1. InSc$_4$YN$_6$ [No. 156]: DFT (r2SCAN) volume 12 Å³/atom
2. Zn$_2$MgO$_3$ [No. 119], (110) plane strained biaxially by -0.75%: DFT (r2SCAN) volume 12 Å³/atom
3. GaMnLa [No. 129]: DFT (PBEsol) (remark: not the ground state) volume 21 Å³/atom
4. CuNaC$_2$ [No. 123], (110) plane strained biaxially by +1%: PET-OMAD-S (machine-learned potential) volume 17 Å³/atom
5. InSc$_2$Al [No. 63]: DFT (r2SCAN) volume 21 Å³/atom
6. Bi$_2$BaS$_2$O$_4$ [No. 5]: DFT (PBEsol) volume 20 Å³/atom
7. Ga5N3P2 [R-3m]: PET-OMAD-S (machine-learned potential) volume 12 Å³/atom
8. ZnCd$_3$Sc$_2$Mg$_2$ [No. 115]: DFT (PBEsol) volume 20 Å³/atom
9. AgIn2PSe2 [I-4m2], +0.5% biaxial strain in the (001) plane: optPBE-vdW volume 29 Å³/atom
10. Al$_3$TaW$_2$ [No. 65]: DFT (r2SCAN) volume 16 Å³/atom
11. In$_6$Cd$_2$Sr$_2$O$_{12}$Te [No. 42]: DFT (PBEsol) volume 21 Å³/atom
12. Ge$_3$Si$_2$ [No. 141]: GFN1-xTB (tight binding) volume 23 Å³/atom
13. Sr$_4$S$_3$Se [No. 221]: DFT (PBEsol) volume 27 Å³/atom
14. Ca2MgF6 [I4/mmm]: DFT (r2SCAN) volume 12 Å³/atom
15. IrSF [No. 156], at 2 GPa: r2SCAN+D3(BJ) volume 15 Å³/atom
16. chalcopyrite ZnGeAs$_2$ [No. 122]: DFT (PBEsol) volume 22 Å³/atom; vs experiment: volume = 22.40 Å³/atom (diffraction)
17. Ga$_3$Co$_2$Ni [No. 123]: DFT (PBEsol) volume 12 Å³/atom
18. Sc$_2$SiGeSe$_6$ [No. 146]: HSE06+D3(BJ) volume 23 Å³/atom
19. BeZnGe2As4 [I-4]: revPBE0 volume 21 Å³/atom
20. D022 Pt$_3$V: r2SCAN+rVV10 volume 15 Å³/atom; vs experiment: volume = 14.58 Å³/atom (diffraction)
21. Li2CsI3 [P-4m2], at 4 GPa: DFT (PBEsol) volume 30 Å³/atom
22. Al$_3$InSb$_4$ [No. 121]: DFT (PBEsol) volume 31 Å³/atom
23. Zr$_3$HfN [No. 221]: DFT (LDA) volume 18 Å³/atom
24. PbSe$_2$ [No. 58]: GFN1-xTB (tight binding) (remark: doubtful: it relaxed to a cell whose proportions differ from the given one's by over 8%) volume 27 Å³/atom